First-principles data

At the MACE-MPA-0+D3(BJ) (machine-learned potential) level, rhombohedral Sn2LaBi3Pb2O12 (#146) shows an energy of formation of -1.79 eV per atom.
According to r²SCAN+SOC, a neutral C interstitial in RhPd2In4 (I4/mmm) (28-atom cell, from the pure elements) has a defect formation energy of 4.06 eV.
According to DFT-PBEsol, the neutral O vacancy in a sheet of LaOAt (24-atom cell, μ_i = μ_i(pure element)) has a defect formation energy of 6.64 eV.
According to PBE0, triclinic copper tungstate (#2) (remark: not the ground state) has a calculated gap between filled and empty levels of 3.698 eV and a largest spin moment on one atom of 0.784 μB. Measurements on CuWO4 (P-1) find an ordered moment of 0.67 μB (for Cu).
At the LDA (VWN) level, trigonal Mo2Zn(10-10) (#164) (slab thickness = 19.1 Å) (remark: doubtful: it includes the strain energy of another functional's geometry) shows a surface energy of 3.25 J/m².
At the hybrid DFT (HSE06) level, a neutral Nb-on-Al antisite (next to 6 Al and 6 Ti) in TiNbAlN (P-6m2) (32-atom cell) shows a density of states within about 0.4 eV of the Fermi level of 0.356 states/eV per atom.
At the mBEEF level, cubic WMn2Ga (#225) shows a density of states within about 0.2 eV of the Fermi level of 0.556 states/eV per atom, a mean Fermi velocity of 2.890 10⁵ m/s, a spin polarisation near the Fermi level of 0.69 % and a largest spin moment on one atom of 2.910 μB.
According to DFT-PBEsol, a Ta atom occupying a Lu lattice site in C-type lutetium pyrosilicate (substitution level 1/6) (remark: doubtful: two programs disagree under PBEsol) has a largest spin moment on one atom of 0.939 μB.
At the rev-vdW-DF2 level, the (001) surface of tetragonal CsO2 (I4/mmm) (7.1 Å film) shows a work function of 4.19 eV.
At the r²SCAN+rVV10+SOC level, MgPb3S4 (R-3m) (remark: doubtful: it includes the strain energy of another functional's geometry) shows an energy of formation of -0.84 eV per atom.
According to HSEsol, a sheet of Sn2HfSiO6 (R3) (3 layers) has a calculated smallest direct gap of 3.911 eV.
At the DFT-PBEsol level, rhombohedral LaY3HfZr3O14 (#166) shows a hole mass (harmonic mean over directions) of 0.807 m_e and an energy of mixing from LaY3Hf4O14 and LaY3Zr4O14 in the R-3m structure of -0.258 meV/atom.